PBE+D4 run on InGa3As2P2 in Pm, 2 + 2 superlattice finished: cell volume per atom = 22.9 Å³/atom
DFT (PBE) run on BaSrZrSnO6 in No. 25, 2/2 superlattice finished: ΔEf = -2.75 eV per atom
r2SCAN meta-GGA run on rhombohedral lanthanum aluminate in No. 167 (remark: doubtful) finished: direction-averaged hole mass mh (harmonic mean) = 1.699 m_e
rSCAN run on TiPt2NiSi4 in No. 6 (remark: doubtful: the average over energy may be far from the value at the Fermi level itself, and can even change the other way) finished: electronic density of states near the Fermi level (within about 0.4 eV) = 0.475 states/eV per atom
HSE06 hybrid DFT run on GeC (germanium carbide), freestanding sheet, parallel bilayer, C-on-Ge stacking finished: calculated lowest direct band-gap energy E_dir = 2.451 eV
PBE+D3(BJ) run on CdF2, sheet, two layers, turned 180°, F over Cd (remark: doubtful) finished: a-axis length = 3.556 angstrom, distance between the outermost atomic planes = 5.882 angstrom, distance between the centres of the two layers = 3.917 angstrom
DFT (PBE) run on W4GeSi7 in Imm2 (remark: doubtful: it includes the strain energy of another functional's geometry) finished: ΔEf = -0.27 eV per atom
DFT (PBEsol) run on FeB in Pnma finished: magnetization M = 0.55 Bohr magnetons per atom; vs observed: saturation moment per atom 0.55 μB (beta-FeB type, 4 K, magnetometry)
PET-OMAD-S+D3(BJ) (machine-learned potential) run on ScBiSe2Te, sheet, two layers, turned 180°, Te over a deeper Se finished: interlayer binding energy of the bilayer = 0.728 J/m^2
SevenNet-0 (machine-learned potential) run on TaNbAsP in No. 6, 2/2 superlattice finished: cell volume per atom = 17.0 Å³/atom
PET-OMat-S (machine-learned potential) run on CoNiGe4 in P4/mmm finished: elastic stiffness constant C44 = 32.20 GPa, highest zone-center phonon frequency of the computed cell = 245.0 cm-1
DFT-LDA run on Cs2CdPbF6 in No. 166, 2/2 superlattice finished: ΔEf = -2.61 eV per atom
DFT-LDA run on LaYBr6 in No. 174 finished: direction-averaged hole mass mh (harmonic mean) = 0.804 m_e
DFT (PBE) run on Co2NiIrAl4 in No. 123, 1/1 superlattice finished: calculated band gap = 0.00 eV
PET-OMAD-S (machine-learned potential) run on Pb2Cd2Se2TeS in No. 7, 2/2 superlattice finished: bulk modulus B = 45 GPa
DFT (PBE) run on Li2Cu2TiS4 in No. 8, 2/2 superlattice finished: D_calc = 3.083 g/cc, mean distance to the closest neighbouring atom = 2.329 angstrom, a-axis length = 10.74 angstrom, b lattice parameter = 7.945 angstrom, unit-cell edge length c = 8.008 angstrom, lattice angle β of the conventional cell = 90.56 °
HSE06 hybrid DFT run on InSe (indium monoselenide), freestanding sheet, parallel bilayer, Se-on-In stacking finished: calculated lowest direct band-gap energy E_dir = 1.865 eV
DFT (PBEsol) run on Y4AlGaN6 in No. 164, 2/2 superlattice (remark: doubtful: it includes the strain energy of another functional's geometry) finished: ΔEf = -1.38 eV per atom
HSE06 hybrid DFT run on MoSTe, sheet (remark: doubtful) finished: CBM depth below vacuum = 4.65 eV
DFT (PBE) run on C15 CaIr2 in No. 227 finished: calculated band gap = 0.00 eV; vs observed: band gap 0 eV (a metal, no gap)
r2SCAN meta-GGA run on Ag2In5Sn in No. 99 finished: electronic density of states near the Fermi level (within about 0.4 eV) = 0.373 states/eV per atom
r2SCAN meta-GGA run on Cs2SnBr3Cl3 in No. 160, 1/1 superlattice finished: conduction-band effective mass = 0.49 m_e
PBE+D3(BJ) run on WSTe, freestanding sheet, double layer, interlayer rotation 180°, S at the W top site finished: interlayer binding energy of the bilayer = 0.600 J/m^2
revTPSS run on Al2PBr in Pmn21 finished: conduction-band effective mass = 0.89 m_e